At the WC level, NaNCO (space group R3m) shows a volume of 14 Å^3/atom. In experiments on NaNCO (R3m), the volume is 13.93 Å³/atom (diffraction).

At the PET-OMAD-S (machine-learned potential) level, w-AlN (under 5 GPa pressure) shows a volume of 10 Å^3/atom. In experiments on AlN (P63mc) at ambient pressure, the volume is 10.43 Å³/atom (diffraction).

According to PBE+D3, niningerite (MgS) has a volume of 18 Å^3/atom. In experiments on it, the volume is 17.61 Å³/atom (diffraction).

According to PBE, hcp La (under 8 GPa pressure) has a volume of 30 Å^3/atom. As measured, La (Fm-3m) at ambient pressure has a volume of 37.13 Å³/atom (diffraction).

At the PET-OMAD-S (machine-learned potential) level, rocksalt LaTe (space group Fm-3m) shows a volume of 33 Å^3/atom. In the lab, it shows a volume of 32.91 Å³/atom (diffraction).

At the LDA level, Co2ZrSi2 (space group I4/mmm) shows a volume of 13 Å^3/atom.

At the r²SCAN level, gamma-CuBr (under 0.5 GPa pressure) shows a volume of 23 Å^3/atom. Experimentally, CuBr (F-43m) at ambient pressure has a volume of 23.09 Å³/atom (diffraction).

According to PBE+D3(BJ), ZnSiN2 (space group P3m1) has a volume of 11 Å^3/atom.

At the r²SCAN level, MoSiC2 (space group P-4m2) shows a volume of 12 Å^3/atom.

According to PBE, antifluorite Na2Se has a volume of 27 Å^3/atom. Experiment gives it a volume of 26.31 Å³/atom (diffraction).

At the PET-OMat-S+D3(BJ) (machine-learned potential) level, GeSiC2 (space group P-6m2) (-2% uniaxial strain along [1-100]) shows a volume of 14 Å^3/atom.

At the PW91 level, WNb3 (space group P4/mmm) shows a volume of 18 Å^3/atom.

At the PBEsol level, GaAl2SbAs2 (space group I-4m2) shows a volume of 25 Å^3/atom.

According to RPBE, tetragonal PdO (space group P42/mmc) has a volume of 13 Å^3/atom. In experiments on it, the volume is 12.23 Å³/atom (diffraction).

According to r²SCAN, CaNi2P2 (space group I4/mmm) has a volume of 14 Å^3/atom.

At the PBE level, AlB2-type VB2 (space group P6/mmm) shows a volume of 8 Å^3/atom. As measured, VB2 (P6/mmm) has a volume of 7.93 Å³/atom (295 K, diffraction).

According to GFN1-xTB (tight binding), CuAu-I Ga0.5Al0.5As has a volume of 23 Å^3/atom.

According to PET-OMAD-S (machine-learned potential), B2 AgCd (uniaxial strain ∥ [111]: +2.4%) has a volume of 18 Å^3/atom. In the lab, unstrained AgCd (Pm-3m) shows a volume of 18.46 Å³/atom (diffraction).

At the PBEsol level, NaCl-type CaSe shows a volume of 25 Å^3/atom.

At the PET-OMAD-S (machine-learned potential) level, alpha-MgH2 (space group P42/mnm) (-0.5% uniaxial strain along [110]) shows a volume of 10 Å^3/atom. In experiments on unstrained MgH2 (P42/mnm), the volume is 10.27 Å³/atom (diffraction).

According to PET-OMAD-S (machine-learned potential), Na2In2Se3S (space group Cm) has a volume of 23 Å^3/atom.

At the LDA level, TiVC2 (space group P4/mmm) shows a volume of 9 Å^3/atom.

At the PET-OMAD-S (machine-learned potential) level, hcp Zn (space group P6_3/mmc) shows a volume of 14 Å^3/atom. Experiment gives Zn (P63/mmc) a volume of 15.21 Å³/atom (diffraction).

At the PBE level, BAlN2 (space group P3m1) shows a volume of 8 Å^3/atom.